r2SCAN meta-GGA predicts that Be3Sc2O9B2 [R3, #146] has a shear modulus G of 72 GPa and an E of 189 GPa.
r2SCAN meta-GGA gives LiZr2Tc [Fm-3m] an average volume per atom of 18.0 Å³/atom.
r2SCAN meta-GGA predicts that CuNi3Mn4Sb4 [P-43m, #215] has a calculated density of 7.51 g/cm³, an E_hull (compound itself excluded from the hull) of -4 meV/atom, a cohesive energy of 3.74 eV/atom and a DOS at the Fermi level of 0.22 per eV per atom.
DFT (PBE) gives NdTaO4 [C2/c] (remark: 4f levels left out) a computed minimum direct band gap of 4.29 eV.
r2SCAN+U gives TiCo2Mg4O8 [I4/mmm, #139] a maximum local moment m_max of 2.58 μ_B, a magnetisation μ_0M of 0.00 T and a ferromagnetic stabilization energy relative to the lowest competing magnetic order of -86 meV per magnetic atom.
r2SCAN meta-GGA predicts that Li4ZnIrO6 [C2/m] has a net magnetic moment μ of 0.00 μ_B/atom.
r2SCAN+D4 gives P4Se2S2 [Cmc2_1, #36] a net magnetic moment μ of 0.00 μ_B/atom.
the learned potential PET-OMATPES, at its own relaxed structure and not DFT's predicts that GdOF [Cm, #8] has a volume V after geometry optimisation with a machine-learned force field of 19.81 Å³/atom, a MLFF-predicted E_form after MLFF relaxation of -3.947 eV/atom and a MLIP energy above competing phases (MLIP-relaxed structures) of 176 meV/atom. When GdOF (R-3m) is measured, the formation enthalpy is -1201 kJ/mol (powder, 298 K, oxide melt drop solution calorimetry).
r2SCAN+rVV10 gives Au2SbS2 [C2/m, #12] an average volume per atom of 24.2 Å³/atom.
r2SCAN meta-GGA gives PtUAs [P-3m1, #164] an average volume per atom of 21.1 Å³/atom.
DFT (PBEsol) gives Cs2CeP2O8 [P-3m1, #164] (compare: mixture) a V_0 (PBEsol) of 20.12 Å³/atom and a PBEsol formation enthalpy ΔH_f at 0 K of -2.635 eV/atom.
r2SCAN meta-GGA gives Rh3Pt6B [P31m] a formation energy from the elements of -0.07 eV/atom.
r2SCAN meta-GGA predicts that Cu5O8 [I-4m2, #119] has a calculated density of 5.45 g/cm³, a cohesive energy of 3.67 eV/atom and a DOS at the Fermi level of 0.327 per eV per atom.
DFT (PBE) gives Rh4YLiB4 [F222, #22] an average volume per atom of 14.0 Å³/atom.
r2SCAN meta-GGA predicts that VSrLiO4 [Fdd2, #43] has a formation energy from the elements of -2.82 eV/atom.
r2SCAN meta-GGA gives VMo2B2 [P4/mbm] an average volume per atom of 10.8 Å³/atom.
DFT (PBE) predicts that Ag3O4 [P2_1/c, #14] has a shear modulus G of 25 GPa and an E of 66 GPa.
r2SCAN meta-GGA gives Cu2BaS2 [I4/mmm, #139] an average volume per atom of 19.1 Å³/atom. In the lab, Cu2BaS2 (Pnma) shows a volume of 19.51 Å³/atom (diffraction).
r2SCAN meta-GGA predicts that CoKO2 [P4/nmm, #129] has a computed minimum direct band gap of 1.51 eV.
r2SCAN meta-GGA gives BaPS3 [P2_1/c, #14] a formation energy from the elements of -1.39 eV/atom.
HSE06 hybrid DFT predicts that Bi3La3Cs2F20 [Fmm2, #42] has a computed band-gap energy of 6.54 eV.
r2SCAN meta-GGA predicts that HfPt2Si [P6_3/mmc, #194] has a net magnetic moment μ of 0.00 μ_B/atom.
r2SCAN+rVV10 predicts that IrLa3O7 [Cmcm, #63] has a calculated density of 7.61 g/cm³, an E_hull (compound itself excluded from the hull) of -16 meV/atom and a cohesive energy of 6.57 eV/atom.
r2SCAN meta-GGA predicts that LuCuS2 [P21/c] has a calculated density of 7.06 g/cm³, an E_hull (compound itself excluded from the hull) of 44 meV/atom and a cohesive energy of 5.05 eV/atom.